First-principles data

When ordered Ba₂Sb₀.₅P₀.₅ in P4/mmm, #123 is calculated with DFT-HSE06, the computed band gap is 0.00 eV.
We ran PBEsol+D3(BJ) on ordered K₀.₅Na₀.₅CuSe in P-3m1, #164 ((0001) in-plane biaxial strain of -3%) and found that its computed band gap is 0.42 eV.
We ran DFT-HSE06 on Na3LiSr2O4 in Cm and found that its computed band gap is 4.37 eV.
We ran N12 on PtNi₄ in I4/m, #87 (-3% axial strain in the [110] direction) and found that its computed band gap is 0.00 eV.
When zincblende ZnSe in F-43m, #216 is calculated with DFT-HSE06, the computed band gap is 2.43 eV. When it is measured, the band gap is 2.8 eV (cubic).
We ran MVS on Zn5Se4Te in C2/m and found that its computed band gap is 0.00 eV.
When B20 PtAl in P213 (+1.2% uniaxial strain along [111]) is calculated with DFT-HSE06, the computed band gap is 0.00 eV. In experiments on unstrained PtAl (P213), the band gap is 0 eV (a metal, no gap).
When LiCdPTe₄ in I-4, #82 is calculated with DFT-r2SCAN, the computed band gap is 0.88 eV.
When rhombohedral perovskite LaAlO₃ ([1-100], [11-20] shear strain component = +1.5%) is calculated with GW (G0W0 from HSE06), the computed band gap is 5.42 eV. Experiment gives unstrained LaAlO3 (R-3c) a band gap of 5.6 eV (single crystal, optical measurement).
When Cu2Ag5 in C2/m (on the lattice of Pt2Ag5) is calculated with DFT-HSE06, the computed band gap is 0.00 eV.
When Ca₂AuMg in P4/mmm, #123 is calculated with HISS+SOC, the computed band gap is 0.00 eV.
When MgCd₂Sb₂ in P-3m1, #164 (keeping the MgCd₂As₂ lattice) is calculated with sX-LDA, the computed band gap is 0.00 eV.
When Au₃B₂ in R-3c, #167 is calculated with DFT-HSE06, the computed band gap is 0.00 eV.
When Cu₆SnSb in Fm-3m, #225 is calculated with DFT-r2SCAN, the computed band gap is 0.00 eV.
We ran DFT-HSE06 on AgInSe₂ in C2/m, #12 and found that its computed band gap is 0.96 eV. Experimentally, AgInSe2 (I-42d) has a band gap of 1.18 eV.
We ran DFT-PBEsol on SrAuSb in P-6m2, #187 (+0.8% axial strain in the [11-20] direction) and found that its computed band gap is 0.00 eV.
We ran DFT-r2SCAN on ordered Mg₀.₅Cd₀.₅S₀.₅Se₀.₅ in Pmm2, #25 and found that its computed band gap is 2.16 eV.
When Ti2TaWN4 in I4/mmm is calculated with DFT (LDA), the computed band gap is 0.00 eV.
We ran DFT (LDA) on WRu₂Ir in Cmcm, #63 and found that its computed band gap is 0.00 eV.
We ran DD-RSH-CAM+SOC on Ga₂Al₅P₇ in R3m, #160 (keeping the Ga₂Al₅As₇ lattice) and found that its computed band gap is 2.39 eV.
We ran DFT-r2SCAN on Ba₃SnS₄ in Pmm2, #25 and found that its computed band gap is 1.09 eV.
When 2H-WSe₂ (P = 0.5 GPa) is calculated with GFN1-xTB (tight binding), the computed band gap is 1.30 eV. When WSe2 (P63/mmc) is measured, the band gap is 1.2 eV (n-type).
We ran HSE03 on Mo₃Mn in Cmmm, #65 and found that its computed band gap is 0.00 eV.
We ran HISS on W₅Cu in Cmmm, #65 and found that its computed band gap is 0.00 eV.
We ran HSEsol on MnNi₃Ga₂ in P-3m1, #164 ((0001) in-plane biaxial strain of +1.5%) and found that its computed band gap is 0.00 eV.
When InGaN2 in R3m is calculated with DFT-r2SCAN, the computed band gap is 0.44 eV. In experiments on In0.5Ga0.5N (alloy, wurtzite, P63mc), the band gap is 1.75 eV (film, 295 K, optical absorption).
When Ga₃B₂As₅ in R3m, #160 is calculated with optB86b-vdW (remark: doubtful: the gap is so narrow that the bands may be crossed or inverted), the computed band gap is 0.08 eV.
When stannite Cu2ZnGeSe4 in I-42m (-1% biaxial strain in the (001) plane) is calculated with DFT-HSE06, the computed band gap is 0.91 eV. In the lab, unstrained Cu2ZnGeSe4 (phase not stated) shows a band gap of 1.63 eV (direct).
We ran DFT-HSE06 on NaS₂F₂ in C2/m, #12 and found that its computed band gap is 0.00 eV.
When Be5Pt in F-43m (+1.12% shear strain between [001] and [110]) is calculated with rSCAN, the computed band gap is 0.16 eV.
We ran DFT-HSE06 on InBi in P4/nmm, #129 ((001) in-plane biaxial strain of +0.8%) and found that its computed band gap is 0.00 eV.
When CdSiP₂ chalcopyrite (+1.5% axial strain in the [100] direction) is calculated with DD-PBE0, the computed band gap is 1.85 eV. In the lab, unstrained CdSiP2 (chalcopyrite, I-42d) shows a band gap of 2.2 eV (298 K).